r²SCAN run on calcium cyanamide [Pnnm] finished: heat of formation = -1.0 eV per atom [lab value: CaCN2 (R-3m): formation enthalpy = -85 kcal/mol (298 K)]
r²SCAN run on Mn3Ir3BeGe2 [P-62m] finished: largest atom-resolved magnetic moment = 3.82 μB, net magnetization = 1.22 T, magnitude of the spin polarisation of the Fermi-level density of states = 39 %, energy by which FM order is favored over the best competing order = 63 meV per magnetic atom
r²SCAN run on LaPdIn2 [Cmcm] finished: mean atomic volume = 24 Å³ per atom [lab value: volume = 23.24 Å³/atom (diffraction)]
r²SCAN+U run on KSrTiOsO6 [Fddd] finished: heat of formation = -2.5 eV per atom